DFT results

| formula | space group | case | method | remark | result | lab value |
|---|---|---|---|---|---|---|
| Au3Bi | Pmmn | (001) surface, 12.3 Å film | LDA | - | theoretical band gap E_g 0.00 eV | - |
| ordered Ge0.5Si0.5O2 | C2, #5 | (001)-oriented surface, 19.0 Å film | GGA-PBE | doubtful: it includes the strain energy of another functional's geometry | surface energy per unit area 1.23 J m⁻² | - |
| Al4N3F3 | C2, #5 | (100)-oriented surface, 8.2 Å film | HSE06@PBE | - | VBM depth below vacuum 5.91 eV | - |
| 2H-MoTe2 | P63/mmc | Fe substituting for Mo, 1 in 8 | r2SCAN+rVV10 | - | cell spin magnetic moment 2 Bohr magnetons; largest on-site spin moment 2.742 Bohr magnetons | - |
| In3AlGa2Se6 | - | sheet | GGA-PBE | doubtful | conduction band minimum below the vacuum level 4.53 eV | - |
| BaFe2PAs | I4mm, #107 | - | SevenNet-l3i5 (machine-learned potential) | - | ΔH_f -0.73 eV per atom | - |
| ordered In0.5Ga0.5Se | R3m, #160 | - | PBE+D3(BJ) | - | lowest q = 0 optical phonon frequency ν_opt (minus sign if imaginary) 45.99 cm⁻¹ | - |
| MoP | P-6m2 | (11-20) surface, 6.4 Å film | PET-OMat-S (machine-learned potential) | - | surface energy per unit area 2.26 J m⁻² | - |
| Co2GaAs | P2_1, #4 | (100)-oriented surface, 9.3 Å film | LDA | - | workfunction 4.67 eV | - |
| Pb3SiGe4 | P-43m, #215 | - | GGA-PBE | - | B_0 42 GPa | - |
| CuZnO2 | - | film with its surfaces parallel to the (110) planes, about 8 Å thick ({110} on the underlying tetragonal axes), with Ge for the outermost Cu | GGA-PBEsol | - | VBM depth below vacuum 5.21 eV | - |
| NaSnSb | P63mc | Se substituting for Sb, 1 in 8 | HSE | doubtful: the moment doesn't fit the electron count, so bands are partly filled on this k-mesh | theoretical highest occupied to lowest unoccupied eigenvalue gap 0.000 eV; cell spin magnetic moment 0.500 Bohr magnetons; largest on-site spin moment 0.048 Bohr magnetons | - |
| antifluorite K2O | - | (110)-oriented surface, 6.7 Å film | HSE | - | VBM depth below vacuum 3.26 eV | - |
| As | - | Te substituting for As in a sheet, 1 in 32 | HSE | - | largest on-site spin moment 0.208 Bohr magnetons | - |
| LiMnAs | P4/nmm, #129 | - | LDA | not the ground state | magnetization M 0.49 μB/atom | - |
| ordered Sc0.5In0.25Al0.25N | R-3m, #166 | (11-20)-oriented surface, 4.7 Å film | PBE0 | - | conduction band minimum below the vacuum level 2.62 eV | - |
| Be4HfTi3Si4 | P2/m | - | PW91 | - | average DOS within approximately ±0.4 eV of the Fermi level 0.277 states/eV per atom | - |
| TiSi3C4 | R3m, #160 | neutral carbon vacancy (site 1 of 4), 32-atom cell, from the pure elements | GGA-PBE | doubtful: it includes the strain energy of another functional's geometry | E_form 2.09 eV | - |
| CsCl-type CsBr | Pm-3m, #221 | - | PBE+D3(BJ) | - | longitudinal wave speed c_L in a polycrystal 2.465 km/s; polycrystalline transverse sound velocity 1.420 km/s; θ_D from the mean sound velocity 137.2 K | longitudinal speed of sound 2.478 km/s (CsCl type, single crystal, 298 K, Hill average of single-crystal constants, ultrasonic pulse), transverse speed of sound 1.413 km/s (CsCl type, single crystal, 286 K, Hill average of single-crystal constants, ultrasonic pulse), Debye temperature 148.8 K |
| Nb2CN | P-3m1, #164 | neutral carbon vacancy, under +2% of biaxial strain in the (0001) plane, 36-atom cell, from the pure elements | PET-MAD-S 1.6 (machine-learned potential) | - | E_form 0.95 eV | - |
| TaNbO5 | P2/m, #10 | substitutional arsenic impurity at the oxygen site (site 5 of 6), 10% As | r²SCAN | - | cell length b 3.510 Å; lattice constant c 12.71 Å; mean dopant-site bond length (CN = 2) 2.616 Å | - |
| ZrTiCoSi2 | I-4m2 | Nb substituting for Zr, 1 in 5 | GGA-PBEsol | - | ΔE_sub 1.47 eV | - |
| pyrite-type SiP2 | Pa-3 | (001) surface, 8.5 Å film | optB88-vdW | - | average DOS within approximately ±0.2 eV of the Fermi level 0.073 states/eV per atom | - |
| GeSe2 | I-42d, #122 | (110)-oriented surface, 8.6 Å film | GGA-PBE | - | mean nearest-neighbour (NN) spacing 2.318 Å; distance between the top and bottom atomic planes of the slab 8.743 Å; shortest nearest-neighbor distance 2.178 Å | - |
| ordered In0.5Sc0.5N | P3m1, #156 | - | PET-OMAD-S (machine-learned potential) | - | ΔH_f -0.89 eV per atom | - |
| Ti2CrN3 | Immm | (001) surface, 8.8 Å film | r²SCAN | - | average DOS within approximately ±0.2 eV of the Fermi level 0.333 states/eV per atom; spin polarization ratio near the Fermi energy -4.84 %; largest on-site spin moment 2.175 Bohr magnetons | - |
| 4H-SiC | - | - | GLLB-SC | - | theoretical widest DOS gap near the Fermi level E_F 3.638 eV; theoretical highest occupied to lowest unoccupied eigenvalue gap 3.638 eV | band gap 3.2 eV (4H, scanning tunnelling spectroscopy) |
| TiTaC2 | R-3m, #166 | substitutional zirconium impurity at the tantalum site, 1 in 7 | GGA-PBEsol | - | average DOS within approximately ±0.4 eV of the Fermi level 0.279 states/eV per atom | - |
| TaWSe4 | P-6m2 | under +0.5% of biaxial strain in the (0001) plane | GGA-PBE | - | average DOS within approximately ±0.4 eV of the Fermi level 0.363 states/eV per atom | - |
| Pd2GeSi | Pmc21 | - | GGA-PBE | doubtful: it includes the strain energy of another functional's geometry | ΔH_f -0.46 eV per atom | - |
| PbSnSSe | R3m, #160 | - | GGA-PBE | - | unit cell dimension a 4.258 Å; lattice constant c 20.99 Å; mass per unit volume 6.604 g/cm3; mean nearest-neighbour (NN) spacing 2.945 Å; shortest nearest-neighbor distance 2.933 Å | - |
| diamond-cubic Ge | Fd-3m, #227 | - | CHGNet 0.3.0 (machine-learned potential) | - | polycrystalline shear modulus in the Voigt-Reuss-Hill approximation 3.87 GPa; Hill-averaged Young's modulus 11.33 GPa; elastic tensor component C11 61.12 GPa; elastic tensor component C12 49.95 GPa; elastic tensor component C44 3.01 GPa; Poisson's ratio (Voigt–Reuss–Hill average) 0.465 | shear modulus 54.6 GPa, Young's modulus 131.6 GPa (isotropic aggregate from single-crystal elastic constants), C11 129 GPa (cubic, single crystal, 298 K), C12 48.3 GPa (single crystal, 300 K), C44 67.3 GPa (diamond structure, elastic wave velocity), Poisson's ratio 0.27 (298 K) |